Computed values

r²SCAN+D3(BJ) run on H2 O3 Si2 (R-3, #148) finished: computed direct band gap = 7.010 eV
GLLB-SC run on cubic perovskite SrTiO3, +1.6% equibiaxial strain in (001) finished: computed direct band gap = 4.210 eV; vs experiment: unstrained SrTiO3 (Pm-3m): smallest direct gap = 3.85 eV (spectroscopic ellipsometry at room temperature)
PBE run on Mo1 S1 Se1, freestanding sheet, biaxially strained in plane by +1% finished: computed direct band gap = 1.455 eV
PBEsol run on O8 Sr3 V2 (R-3m, #166), +2.4% strain applied along the [0001] axis finished: computed direct band gap = 3.739 eV; vs experiment: unstrained O8 Sr3 V2 (R-3m): band gap = 3.75 eV (powder, UV-vis diffuse reflectance)
HSE06+D3(BJ) run on O1 Sn1 (Pmn21, #31), +1% strain applied along the [001] axis finished: computed direct band gap = 2.599 eV; vs experiment: unstrained O1 Sn1 (P4/nmm): smallest direct gap = 2.27 eV
HSE06 run on Mo1 S2, freestanding sheet, +3% uniaxial strain along the shortest lattice vector, other dimensions fixed finished: computed direct band gap = 2.101 eV
PBE0@PBE run on Rb2GeSe3 (C2/m), -1.5% biaxial strain in the (001) plane finished: computed direct band gap = 3.125 eV
PBE run on NaMgP (P63mc), +2.25% biaxial strain in the (0001) plane, other dimensions held finished: computed direct band gap = 0.959 eV